Simulation summary

Compound & Symmetry & System & Functional & Remark & Result & observed \\
\hline
CoPt2Ni5 intermetallic & I4/mmm & uniaxial strain ∥ [001]: +0.75% & DFT-LDA & - & magnetic moment 0.66 μB/atom & - \\
Cu3Au-type InPt3 & - & uniaxial strain ∥ [110]: -1.6% & WC & - & theoretical band gap 0.00 eV & unstrained InPt3 (Cu3Au type, Pm-3m): band gap = 0 eV (a metal, no gap) \\
hexagonal SnMn3 & P63/mmc & - & PBEsol+SOC & - & density of states within about 0.2 eV of the Fermi level 0.850 states/eV per atom; largest spin moment on one atom 3.203 μB; largest orbital moment on one atom, in size 0.010 μB & ordered moment = 3 μB (hexagonal, AB-stacked breathing kagome, for Mn, neutron diffraction) \\
wurtzite-stannite HgCu2GeS4 & Pmn21 & biaxially strained by +1.5% in the (010) plane & r²SCAN & - & energy relative to the unstrained cell 3.362 meV/atom; mean in-plane stress, positive in tension 1.907 GPa & - \\
wurtzite-kesterite ZnAg2SiS4 & - & - & GGA-PBEsol & - & volume 20.2 Å³/atom & - \\
Ge3Bi2Te6 & R3m & at 2 GPa & r2SCAN+rVV10 & - & change in volume -5.150 % & - \\
Ta6AlGaP & P-6 & on the lattice of Zr6AlGaP & GGA-PBEsol & - & density of states within about 0.2 eV of the Fermi level 0.660 states/eV per atom & - \\
ordered WS0.75Se1.25 & Pm & +1.6% (001) biaxial strain, out-of-plane dimension fixed & rev-vdW-DF2 & doubtful & electron effective mass 0.48 m_e & - \\
Ba3LaCu4 intermetallic & P4/mmm & with the lattice vectors of Ba3LaAu4 & OFR2 & - & theoretical band gap 0.00 eV & - \\
Bi3As5Te6 & Pm & biaxially strained by -1% in the (001) plane & HSE12 & - & theoretical band gap 0.00 eV & - \\
COSe & R3m & - & DD-r2SCANH & - & theoretical band gap 7.37 eV & - \\
ZnCd5SSe5 & P3m1 & - & HSE & - & lattice constant a 4.258 Å; lattice constant c 21.00 Å; density 5.309 g/cm³; mean distance to the nearest neighbour 2.592 Å; shortest distance from S to its first shell of neighbours 2.530 Å; longest distance from S to its first shell of neighbours 2.551 Å & - \\
BaMgCu intermetallic & P4/nmm & biaxially strained by -1% in the (001) plane & r²SCAN & - & lattice constant a 4.311 Å; lattice constant c 9.735 Å; density 4.134 g/cm³; mean distance to the nearest neighbour 2.938 Å; shortest distance from Mg to its first shell of neighbours 2.722 Å; longest distance from Mg to its first shell of neighbours 3.048 Å & - \\
ZnRb2GeSe4 & P4/nbm & - & PET-OMAD-S (machine-learned potential) & - & bulk modulus 23 GPa & - \\
silver scandium gallium sulfide Ag2ScGaS4 & I-42m & - & MACE-MPA-0 (machine-learned potential) & - & lowest optical phonon at the zone centre (negative if imaginary) 51.76 cm⁻¹ & - \\
lithium stannate (Li2SnO3) & Cmc21 & - & r²SCAN & - & density 4.217 g/cm³; mean distance to the nearest neighbour 1.937 Å; lattice constant a 9.993 Å; lattice constant b 5.591 Å; lattice constant c 5.091 Å; mean distance from the Sn site to its 4 nearest neighbours 1.974 Å & Li2SnO3 (β, C2/c): density = 4.98 g/cm³ (single crystal, X-ray density, X-ray diffraction) \\